First-principles data

[r2SCAN meta-GGA] ZnHgCdSe3 (space group Pmm2, No. 25): atomic volume = 26.8 Å³/atom
[PET-MAD-S 1.6 (machine-learned potential)] MoTaCN (space group P-3m1, No. 164): atomic volume = 10.9 Å³/atom
[rVV10] Ti2NbGe2Si4 (space group C222): atomic volume = 15.3 Å³/atom
[r²SCAN-L] TiLi2F6 (space group P-31m, No. 162): atomic volume = 10.0 Å³/atom; vs expt.: TiLi2F6 (P42/mnm): volume = 10.64 Å³/atom (diffraction)
[BEEF-vdW] TiVTaS6 (space group P3m1) (remark: doubtful: it relaxed to a cell whose proportions differ from the given one's by over 8%): atomic volume = 20.4 Å³/atom
[r2SCAN meta-GGA] AlGaNP (space group R3m, No. 160): atomic volume = 15.5 Å³/atom
[HSE06 hybrid DFT] GaAuTe2 (space group I-42d, No. 122): atomic volume = 30.0 Å³/atom
[r2SCAN meta-GGA] GeSi3 (space group Pmmn, No. 59): atomic volume = 20.7 Å³/atom
[DFT (PBEsol)] SrCa2As2 (space group P-3m1), +1.2% biaxial strain in the (0001) plane: atomic volume = 29.9 Å³/atom
[DFT (PBEsol)] InCd2AgO4 (space group I-42m, No. 121): atomic volume = 16.1 Å³/atom
[DFT (PBEsol)] RhNiMg4 (space group Cmmm, No. 65), -3% isotropic strain within the (010) plane: atomic volume = 16.0 Å³/atom
[DFT (PBEsol)] HgPbNaKCl6 (space group R3, No. 146): atomic volume = 28.5 Å³/atom
[DFT-LDA] Al3Ni5 (space group Cmmm, No. 65): atomic volume = 10.9 Å³/atom
[optB86b-vdW] CuRh2Zr (space group Fm-3m, No. 225): atomic volume = 15.1 Å³/atom
[PET-OMat-S (machine-learned potential)] Ni2B (space group C2/m): atomic volume = 8.9 Å³/atom; vs expt.: Ni2B (I4/mcm): volume = 8.82 Å³/atom (diffraction)
[CHGNet 0.3.0 (machine-learned potential)] TiSe (space group P-6m2, No. 187): atomic volume = 17.2 Å³/atom; vs expt.: TiSe (P63/mmc): volume = 17.06 Å³/atom (diffraction)
[PET-OMAD-S (machine-learned potential)] ZnZr2Sc (space group I-4m2, No. 119): atomic volume = 19.8 Å³/atom
[DFT (PBEsol)] AlMn (space group P4/mmm, No. 123), under an applied pressure of 10 GPa: atomic volume = 11.7 Å³/atom
[DFT (PBEsol)] AuRb2H (space group R-3m, No. 166): atomic volume = 32.7 Å³/atom
[r2SCAN meta-GGA] Mo4TaSc (space group F-43m, No. 216): atomic volume = 17.4 Å³/atom
[GFN1-xTB (tight binding)] cubic InP (space group F-43m, No. 216), uniaxially strained by +0.8% along [110]: atomic volume = 26.7 Å³/atom; vs expt.: unstrained InP (F-43m): volume = 25.27 Å³/atom (diffraction)
[OFR2] ScCuSe2 (space group P3m1, No. 156): atomic volume = 23.5 Å³/atom
[DFT (PBEsol)] VY4P2Se (space group P2/m, No. 10): atomic volume = 23.1 Å³/atom
[PET-OMAD-S (machine-learned potential)] NaK3Cs2H4F2 (space group C2, No. 5), +1.5% isotropic strain within the (001) plane: atomic volume = 23.1 Å³/atom
[r2SCAN meta-GGA] Al3NP2 (space group Imm2, No. 44): atomic volume = 16.5 Å³/atom
[DFT (PBEsol)] In3AlSi2S2 (space group C2, No. 5): atomic volume = 25.3 Å³/atom
[DFT (PBEsol)] Ge9Si (space group R3m, No. 160): atomic volume = 22.5 Å³/atom
[PET-OMAD-S (machine-learned potential)] PdTa3 (space group Cmmm, No. 65): atomic volume = 16.8 Å³/atom
[PET-OMat-S (machine-learned potential)] PdNiGe2 (space group Pmc21): atomic volume = 15.1 Å³/atom
[HSE06 hybrid DFT] AuPdSrSi2 (space group I-4m2, No. 119): atomic volume = 19.1 Å³/atom
[DFT (PBEsol)] AuLiCuPSe4 (space group I-4): atomic volume = 21.7 Å³/atom
[r2SCAN meta-GGA] ZrLi2AgNaO4 (space group Cm, No. 8): atomic volume = 12.2 Å³/atom